DFT results

MgNi8 in Cmmm by DFT-r2SCAN => formation energy -0.01 eV/atom
Li2AgAlP2 in P-4m2 by DFT-r2SCAN => formation energy -0.61 eV/atom
InPS4 in I-4, start: r²SCAN by GW (G0W0@r²SCAN) => calculated band gap 3.91 eV [measured: band gap = 3.44 eV]
CaBa2Li3 in P63/mmc by DFT-r2SCAN => volume 40.6 Å³/atom
Cu2MgSc2 in C2/m, no spin by DFT-r2SCAN => volume 18.6 Å³/atom
PdThGe in P63/mmc by the learned potential PET-MAD, at its own relaxed structure and not DFT's => volume by a learned potential 21.58 Å³ per atom, formation energy by a learned potential -1.017 eV per atom, energy above rivals by a learned potential -100 meV per atom
HfAu3NaSe4 in P-43m by r²SCAN+rVV10 => magnetic moment 0.00 μB/atom
NiC6Bi2 in R-3m by r²SCAN+rVV10 => magnetic moment 0.00 μB/atom
LiFeSi2O6 in C2/c by DFT-HSE06 => magnetic moment 0.00 μB/atom
Tm2O3 in C2/m by DFT-PBEsol => formation energy -3.72 eV/atom [measured: Tm2O3 (body-centred cubic): formation enthalpy = -451.4 kcal/mol (298.15 K)]
Bi2Ba5O9Cl2 in R32 by DFT-r2SCAN => magnetic moment 0.00 μB/atom
AgKSe in P63/mmc by DFT-r2SCAN => bulk modulus 32 GPa, shear modulus 18 GPa, Young's modulus 45 GPa
AlN4Cl3 in C2/c by r²SCAN+D4 => formation energy -0.87 eV/atom
TiWCo2Si2 in P21/m, no spin by DFT-r2SCAN => formation energy -0.56 eV/atom
RbFeSBr2 in Cmcm by r²SCAN+rVV10 => formation energy -1.15 eV/atom
Sc3SiC4 in Immm by DFT-r2SCAN => volume 11.1 Å³/atom